First-principles data

Task: estimate the HSE06 result for RuV5 [Cmmm, #65] (under biaxial strain of +0.75% in the (100) plane).
Answer: softest optical mode frequency at q = 0 (negative if unstable) 198.3 cm-1

Q: What does r²SCAN give for 2H-CuScO2 [P63/mmc, #194]?
A: The V/N is 12.8 Å3/atom.
Measurements on CuScO2 (P63/mmc) find a volume of 12.79 Å³/atom (250 K, diffraction).

Task: estimate the HSE06 result for InB3P3Sb [P3m1, #156].
Answer: softest optical mode frequency at q = 0 (negative if unstable) 56.38 cm-1

Q: What does LDA give for Au4MnZr [C2/m, #12] (remark: doubtful: it includes the strain energy of another functional's geometry)?
A: The enthalpy of formation is -0.24 eV atom⁻¹.

Q: What does PBEsol give for Al5Ni2IrRu2 [P4mm, #99] ([100] axis strained uniaxially by -3%)?
A: The density of states within about 0.2 eV of the Fermi energy is 0.448 states/eV per atom, the ΔE vs. the undeformed cell is 8.131 meV atom⁻¹ and the uniaxial stress (+ tensile, − compressive) is -7.138 GPa.

Q: What does PBEsol give for IrRu3Zr2Si3 [Amm2, #38]?
A: The V/N is 14.7 Å3/atom.

Q: What does PBEsol give for In5P4Sb [I-4, #82]?
A: The softest optical mode frequency at q = 0 (negative if unstable) is 59.78 cm-1, the lattice thermal conductivity (κ_xx + κ_yy + κ_zz)/3 at 300 K is 16.19 W m⁻¹ K⁻¹, the lattice thermal conductivity perpendicular to the c axis at 300 K is 16.60 W m⁻¹ K⁻¹, the κ_ph ∥ c at 300 K is 15.36 W m⁻¹ K⁻¹ and the mean phonon thermal conductivity κ_ph at 300 K, excluding phonon-isotope scattering is 16.26 W m⁻¹ K⁻¹.

Task: estimate the r²SCAN result for Ba2ZrNbO6 [Fm-3m] (at 4 GPa).
Answer: lattice parameter a 8.242 Å, ρ_calc 6.581 g/cm³, average nearest-neighbor distance 2.208 Å, smallest first-neighbour distance of zirconium 2.099 Å, longest Zr bond length in the first coordination shell 2.099 Å and relative volume variation -2.173 %

Q: What does r²SCAN+SOC give for Nb4Hf [R-3m, #166]?
A: The V/N is 18.7 Å3/atom.

Task: estimate the HSE06 result for SrCO3 [R3m].
Answer: calculated lowest direct bandgap 6.468 eV

Task: estimate the PBEsol result for Al2In2P3As [R3m, #160] (under biaxial strain of -1.5% in the (0001) plane).
Answer: V/N 22.9 Å3/atom

Q: What does r²SCAN give for NbTa3CN3 [Pm, #6]?
A: The V/N is 10.9 Å3/atom.